Calculated properties

the hafnium niobium oxide HfNb3O8 (Immm, no. 71) (biaxially strained by -3% in the (001) plane) was studied in GGA-PBE, where its volume equals 11.6 Å³/atom. the tungsten oxide WO3 (P4/nmm, no. 129) was studied in GGA-PBE, where its volume equals 14.2 Å³/atom. In experiments on it, the volume is 13.83 Å³/atom (diffraction). intermetallic CoNiSn2 (Pmm2, no. 25) was studied in GGA-PBE, where its volume equals 16.8 Å³/atom. intermetallic NbW (Cmmm, no. 65) was studied in GGA-PBE, where its volume equals 16.9 Å³/atom. Within r²SCAN, ordered Si0.5Ge2.5N4 (Pm, no. 6) (biaxially strained by +1.5% in the (001) plane) is found to have a volume of 12.2 Å³/atom. ordered Ge0.75Si0.25O2 (Cmmm, no. 65) was studied in GGA-PBE, where its volume equals 9.3 Å³/atom. ordered Hf0.5Ti0.5O2 (I-4m2, no. 119) (biaxially strained by +2% in the (001) plane) was studied in LDA+U, where its volume equals 12.6 Å³/atom. Within PET-MAD-S 1.6 (machine-learned potential), the tin telluride SnTe2 (Fd-3m, no. 227) is found to have a volume of 33.7 Å³/atom.